DFT results

hybrid DFT (HSE06) run on AlN3 (space group C2) finished: theoretical band gap = 1.9 eV
DFT (r2SCAN) run on R-Nb2O5 (space group C2/m), no spin finished: theoretical band gap = 2.7 eV [observed: Nb2O5 (U3O8 type): band gap 3.3 eV]
DFT (r2SCAN) run on WNi (space group I41/amd) finished: theoretical band gap = 0.0 eV
DFT (r2SCAN) run on orthorhombic yttrium nickelate finished: theoretical band gap = 0.2 eV
hybrid DFT (HSE06) run on AlTh2ON3 (space group I4mm) finished: theoretical band gap = 1.4 eV
hybrid DFT (HSE06) run on YFO (space group P6₃cm) finished: theoretical band gap = 3.1 eV [observed: YFeO3 (Pnma): band gap 2.6 eV]
hybrid DFT (HSE06) run on SrCaSi₂F₁₂ (space group P-42m) finished: theoretical band gap = 9.8 eV
DFT (r2SCAN) run on Al₃VO₇ (space group C2) finished: theoretical band gap = 3.4 eV
DFT (r2SCAN) run on Mn₄Ir₃Al₄ (space group I4mm) finished: theoretical band gap = 0.0 eV
r²SCAN+rVV10 run on CoGaSe₃ (space group C2/c) finished: theoretical band gap = 1.1 eV
DFT (r2SCAN) run on Ca₃YW₆Si₈ (space group P1) finished: theoretical band gap = 0.0 eV
DFT (r2SCAN) run on Be₂Al₄GeSiN₈ (space group P1) finished: theoretical band gap = 5.0 eV
hybrid DFT (HSE06) run on pyrochlore scandium pyrosilicate (space group Fd-3m) finished: theoretical band gap = 5.7 eV
hybrid DFT (HSE06) run on C₆N₄Se₂Cl₂ (space group P4₂/m) finished: theoretical band gap = 1.0 eV
hybrid DFT (HSE06) run on NaLi₄Sc₆Cr₃O₆(CO₃)₁₀ (space group P-3) finished: theoretical band gap = 4.4 eV
HSE06+D3 run on hexagonal cadmium(II) telluride (space group P6₃mc) finished: theoretical band gap = 1.7 eV [observed: CdTe (P63mc): band gap 1.47 eV (film, UV-Vis absorption)]
DFT (r2SCAN) run on NbWO₄ (space group P-1) finished: theoretical band gap = 0.0 eV
hybrid DFT (HSE06) run on Cd6TeSe5 (space group Pmm2) finished: theoretical band gap = 1.2 eV
DFT (r2SCAN) run on NaReSiO₆ (space group P2/c) finished: theoretical band gap = 4.0 eV
DFT (r2SCAN) run on Zr₂Nb₂C₃ (space group C2/m) finished: theoretical band gap = 0.0 eV
r²SCAN+rVV10 run on Zn3NiS5 (space group P21) finished: theoretical band gap = 1.1 eV
r²SCAN+rVV10 run on BiPtS₃ (space group P2₁/m) finished: theoretical band gap = 0.7 eV
DFT (r2SCAN) run on Sr3Y2Si3 (space group Fmm2) finished: theoretical band gap = 0.0 eV
DFT (r2SCAN) run on Ti₅NiN (space group Cmc2₁) finished: theoretical band gap = 0.0 eV